First-principles data

Q: What does r2SCAN+D3(BJ)-ATM give for ZrLi2K2Se4 (space group C222, No. 21)?
A: The mean electronic relative permittivity is 3.838 and the long-wavelength refractive index (mean over directions) is 1.959.

Task: estimate the HSE06 result for AlGa5InSb7 (space group R3m, No. 160).
Answer: computed smallest direct gap 0.632 eV

Task: estimate the r2SCAN+rVV10+SOC result for Zn2Mo2C (space group P6_3/mmc, No. 194).
Answer: density of states within about 0.2 eV of the Fermi level 0.747 states/eV per atom

Q: What does PBEsol give for Gd3As2Bi (space group P-3m1, No. 164)?
A: The density is 8.677 g/cm³, the mean distance to the nearest neighbour is 2.942 Å, the lattice constant a is 4.182 Å, the lattice constant c is 10.49 Å and the mean distance from the Gd site to its 6 nearest neighbours is 2.984 Å.

Task: estimate the r2SCAN result for Ir6TiHfSc4 (space group C2/m, No. 12) ((100) plane strained biaxially by -1%).
Answer: volume 16.3 Å³ per atom

Q: What does vdW-DF-C09 give for CdCa2IBr5 (space group Cm, No. 8) (uniaxial strain ∥ [010]: +1.2%)?
A: The energy relative to the unstrained cell is 0.485 meV/atom and the uniaxial stress, positive in tension is 0.427 GPa.

Q: What does HSE06+D3(BJ) give for 1T-TiSe2 (uniaxial [1-100] strain of +2.4%, laterally clamped)?
A: The density of states within about 0.2 eV of the Fermi level is 0.077 states/eV per atom.

Q: What does LDA give for In2GaAlSb4 (space group Pm)?
A: The lowest optical phonon at the zone centre (negative if imaginary) is 30.47 cm⁻¹.

Task: estimate the SCAN+rVV10 result for MnTl2Cl5Br (space group I4mm, No. 107) (cell parameters taken from Cs2MnCl5Br).
Answer: computed band gap 1.34 eV

Task: estimate the r2SCAN result for VRuSi (space group P63/mmc).
Answer: formation energy -0.53 eV per atom

Q: What does r2SCAN give for SnInTlZnP4 (space group I-4, No. 82)?
A: The hole mass (harmonic mean over directions) is 0.121 m_e, the highest zone-centre vibration of the computed cell is 345.4 cm⁻¹ and the energy of mixing from ZnIn2SnP4 and ZnTl2SnP4 in the I-42m structure is 0.581 meV/atom.

Task: estimate the HSE06 result for SnAuBaGe2 (space group I4mm, No. 107).
Answer: computed band gap 0.00 eV

Q: What does PBEsol give for AlNi4Ru2Ge5 (space group I4/mmm, No. 139)?
A: The volume is 12.7 Å³ per atom.

Q: What does r2SCAN give for ordered Sr5Mg0.5Cd0.5 (space group I4/mmm, No. 139) (cell parameters taken from Ca10MgCd)?
A: The density of states within about 0.4 eV of the Fermi level is 1.039 states/eV per atom.

Q: What does HSE06 give for ordered In0.6Al0.4Sb (space group Cm, No. 8)?
A: The volume is 32.6 Å³ per atom.

Task: estimate the optB88-vdW result for Lu2AsBi (space group R-3m, No. 166).
Answer: lowest optical phonon at the zone centre (negative if imaginary) 82.80 cm⁻¹

Task: estimate the Stillinger-Weber (force field) result for Zn3Hg3Se2S2Te2 (space group Cm, No. 8).
Answer: shear modulus (Hill average) 24.77 GPa, Young's modulus (Hill average) 65.91 GPa, highest zone-centre vibration of the computed cell 412.6 cm⁻¹, energy of mixing from Hg3Zn3Se4Te2 and Hg3Zn3S4Te2 in the Cm structure -4.805 meV/atom, Poisson's ratio (Hill average) 0.331 and longitudinal speed of sound in a polycrystal 3.812 km/s

Task: estimate the TM result for ordered FeSn0.5Ge0.5 (space group Immm, No. 71).
Answer: density of states within about 0.4 eV of the Fermi level 0.664 states/eV per atom

Task: estimate the PBEsol result for InHf3N (space group Pmmm, No. 47).
Answer: lowest optical phonon at the zone centre (negative if imaginary) 90.34 cm⁻¹

Q: What does r2SCAN+SOC give for Ir3TiSc2 (space group P2/m, No. 10)?
A: The computed band gap is 0.00 eV.

When unstrained SrGa4O7 (C2/c) is measured, the volume is 14.11 Å³/atom (diffraction).
Task: estimate the MACE-MPA-0+D3(BJ) (machine-learned potential) result for SrGa4O7 (space group C2/c) (-0.8% uniaxial strain along [001]).
Answer: volume 14.4 Å³ per atom

Task: estimate the PBEsol result for In3GaNSb3 (space group Pm) (remark: without LO-TO splitting).
Answer: highest zone-center phonon 462 cm⁻¹

Q: What does MACE-MPA-0 (machine-learned potential) give for Y3SbSe2 (space group Immm, No. 71) (cell parameters taken from Y3SbTe2)?
A: The lowest optical phonon at the zone centre (negative if imaginary) is 40.66 cm⁻¹.

Task: estimate the r2SCAN result for Pd4Nb (space group I4/m, No. 87) ((001) plane strained biaxially by -1%).
Answer: density of states within about 0.2 eV of the Fermi level 0.725 states/eV per atom, energy relative to the unstrained cell 1.905 meV/atom and mean in-plane stress, positive in tension -1.992 GPa

Task: estimate the PBEsol result for ordered Mg0.5Zn0.5Se (space group R-3m, No. 166) (under biaxial strain of +2% in the (0001) plane, other dimensions fixed).
Answer: energy relative to the unstrained cell 7.735 meV/atom and mean in-plane stress, positive in tension 3.205 GPa

Q: What does r2SCAN+D3(BJ) give for PoTeSe4 (space group P2/m, No. 10) (sheared by +1.8% between the [100] and [010] axes)?
A: The computed band gap is 0.37 eV.

Q: What does MACE-MPA-0 (machine-learned potential) give for ordered Al0.5In0.5Se (space group Cm, No. 8)?
A: The highest zone-centre vibration of the computed cell is 308.5 cm⁻¹.

Task: estimate the rSCAN result for ReWTa2P4 (space group P-6m2, No. 187) (remark: doubtful: it includes the strain energy of another functional's geometry).
Answer: formation energy -0.66 eV per atom

Task: estimate the PET-MAD-S 1.6 (machine-learned potential) result for Ga3AlP4 (space group R3m) (-0.8% uniaxial strain along [0001]).
Answer: energy relative to the unstrained cell 0.563 meV/atom and uniaxial stress, positive in tension -1.166 GPa

Q: What does r2SCAN give for Rh3V2 (space group Immm, No. 71) (remark: without LO-TO splitting)?
A: The highest zone-center phonon is 271 cm⁻¹.

Task: estimate the r2SCAN result for Mg4S2SeTe (space group Cm, No. 8) (remark: without LO-TO splitting).
Answer: highest zone-center phonon 331 cm⁻¹

Q: What does HSE06 give for AuNaF6 (space group R-3m, No. 166) (1.5 GPa)?
A: The volume is 13.5 Å³ per atom.